[HSEsol] Hf₃TiN₃ [R3m, #160]: volume per atom = 12.3 Å^3/atom
[HSE06] Ru₂CoAl₄ [R3̄m, #166]: D(E) averaged from about 0.2 eV below to about 0.2 eV above EF = 0.281 states/eV per atom, G_VRH = 76.60 GPa, E_VRH = 200.0 GPa, second-order elastic constant C11 = 288.0 GPa, second-order elastic constant C12 = 125.7 GPa, second-order elastic constant C13 = 105.0 GPa
[LDA] CsNaLi₂Sn₂S₄ [Cm, #8] (remark: doubtful: it includes the strain energy of another functional's geometry): ΔEf = -0.97 eV/atom
[PBEsol] CaAl₃Zn [I4mm, #107], lattice fixed to that of CaMg₃Zn: c-axis resistivity–mean free path product = 30.20 10⁻¹⁶ Ω m²
[LDA] barium oxide [P6₃/mmc, #194]: calculated lowest direct band-gap energy E_dir = 2.010 eV [experiment: BaO (NaCl type, Fm-3m): smallest direct gap = 3.98 eV (single crystal, 2 K, direct gap at X point)]
[PET-OMat-S (machine-learned potential)] TaAgGe₂ [P4/nmm, #129]: volume per atom = 17.2 Å^3/atom
[HSE06] GaAl2BAs4 [Pmm2]: calculated bandgap energy = 1.38 eV
[HSEsol] silver [Fm3̄m, #225], under biaxial strain of +3% in the (111) plane, other dimensions fixed: calculated bandgap energy = 0.00 eV [experiment: unstrained Ag (Fm-3m): band gap = 0 eV (a metal, no gap)]
[r2SCAN] TiO [P-62m]: wavenumber of the lowest-lying optical phonon at the Brillouin zone centre (negative if imaginary) = 254.6 cm-1
[HSE12s] ZrTa₃Ge₄Te₄ [I4mm, #107]: calculated bandgap energy = 0.00 eV
[HSE06] CsKPdO₂ [C2/m, #12]: calculated lowest direct band-gap energy E_dir = 3.335 eV
[PET-MAD-S 1.6+D3(BJ) (machine-learned potential)] K₃HCl₂ [P3̄m1, #164]: G_VRH = 10.87 GPa, E_VRH = 27.00 GPa, second-order elastic constant C11 = 30.22 GPa, second-order elastic constant C12 = 9.40 GPa, second-order elastic constant C13 = 12.82 GPa, second-order elastic constant C33 = 26.82 GPa